Nb6SnS8 (#147), Se atom occupying a S lattice site (4-fold site), substituted fraction x = 1/24; PBEsol; substitution energy E_sub 0.54 eV
rock-salt CrN (Fm-3m); r2SCAN (remark: not the ground state); DOS near EF (about ±0.4 eV) 0.475 states/eV per atom; spin polarisation near the Fermi level 84.38 %; largest local magnetic moment (spin contribution) 2.634 Bohr magnetons [measured: ordered moment = 2.4 μB (for Cr, in the orthorhombic phase below the Néel point, by neutron diffraction)]
ordered Na0.125Li0.875 (#229); PBEsol; bulk elastic modulus 13 GPa
ordered Ba0.5Sr0.5RuO3 (#121); PBEsol+DMFT; calculated VBM–CBM gap 0.00 eV
cubic antiperovskite Ca3GeO (#221), Sc atom occupying a Ca lattice site, substituted fraction x = 1/24; sX-LDA (remark: doubtful); net magnetic moment of the simulation cell (spin only) 2.981 Bohr magnetons; largest local magnetic moment (spin contribution) 0.258 Bohr magnetons
Mg2Al2Se3Te2 (#164); PBEsol+D3(BJ); ΔHf -0.82 eV per atom
LiEuPSe4 (#40), neutral antisite Li on the P sublattice, cell size N_atoms = 28; PBEsol; DOS near EF (about ±0.4 eV) 1.263 states/eV per atom; spin polarisation near the Fermi level 91.11 %; net magnetic moment of the simulation cell (spin only) 26 Bohr magnetons; largest local magnetic moment (spin contribution) 6.631 Bohr magnetons
CrPO5, 2D form; HSE12s; VBM depth below vacuum 9.55 eV